Computed values

In the lab, WO2 (P21/c) shows a formation enthalpy of -563 kJ/mol (298 K). We ran r²SCAN on the tungsten oxide WO2 [P2_1/c] (remark: doubtful: it includes the strain energy of another functional's geometry) and found that its heat of formation is -1.79 eV/atom.
We ran GGA-PBEsol on YLuSi2O7 [C2] and found that its lowest optical phonon frequency at Γ (imaginary shown as negative) is 102.1 cm^-1 and its mean electronic dielectric constant ε_∞ is 3.263.
We ran GGA-PBEsol on the potassium tin arsenide K5SnAs3 [P2_1/c] (-0.5% biaxial strain in the (001) plane) and found that its maximum distance from As to its first-shell neighbors is 2.719 Å.
We ran GGA-PBEsol on Na3AgS2 [Ibam] (-0.5% biaxial strain in the (001) plane) and found that its ε_s is 7.0.
We ran WC on TiSiC2 [R3m] and found that its computed lowest direct band-gap energy E_dir is 1.362 eV.
We ran LDA on NiSnI6 [R3] and found that its incompressibility is 23 GPa.
We ran GGA-PBE on a nanosheet of BiSbTe3 (remark: doubtful: it includes the strain energy of another functional's geometry) and found that its heat of formation is -0.15 eV/atom.
We ran GGA-PBEsol on the tungsten molybdenum sulfide WMoS6 [Amm2] and found that its heat of formation is -0.09 eV/atom.
As measured, Sn3N4 (Fd-3m) has a band gap of 1.6 eV (powder, soft X-ray absorption and emission spectroscopy). When the tin nitride Sn3N4 [P31c] is calculated with GGA-PBE, the computed E_g is 0.15 eV.
We ran GGA-PBE on TaNbC2 [P-6m2] (at 5 GPa) and found that its unit-cell parameter a is 3.678 Å, its lattice parameter c is 4.406 Å, its ρ is 9.581 g/cc, its average nearest-neighbour interatomic distance is 2.124 Å, its smallest first-neighbour distance of carbon is 2.124 Å and its maximum distance from C to its first-shell neighbors is 2.203 Å.
Experiment gives AgBiO3 (R-3) a volume of 14.81 Å³/atom (diffraction). We ran GGA-PBEsol on AgBiO3 [R-3] and found that its cell volume per atom is 14.4 Å³ per atom.
When SrZnOsO4 [I4mm] is calculated with MACE-MPA-0 (machine-learned potential), the heat of formation is -1.50 eV/atom.
When the magnesium zinc oxide Mg4ZnO5 [I4/m] is calculated with GGA-PBE, the single-crystal elastic constant C33 is 261.6 GPa, the single-crystal elastic constant C44 is 128.9 GPa, the ν_H is 0.223, the longitudinal wave velocity of the polycrystalline aggregate is 8.428 km/s, the transverse sound velocity v_t of the polycrystalline aggregate is 5.033 km/s and the Debye temperature from elastic constants is 777.5 K.
When SrZrC2I2 [Cm] (+0.8% biaxial strain in the (001) plane) is calculated with PBE+D3(BJ), the cell volume per atom is 24.5 Å³ per atom.
When V9Co3InGa3 intermetallic [Pm] is calculated with GGA-PBE, the net magnetization is 0.00 μB per atom.
We ran GGA-PBE on LaNiGa2 intermetallic [Cmmm] (+3.6% uniaxial strain along [010]) and found that its maximum distance from Ga to its first-shell neighbors is 2.596 Å and its mean transverse strain ε_trans is -0.965 %.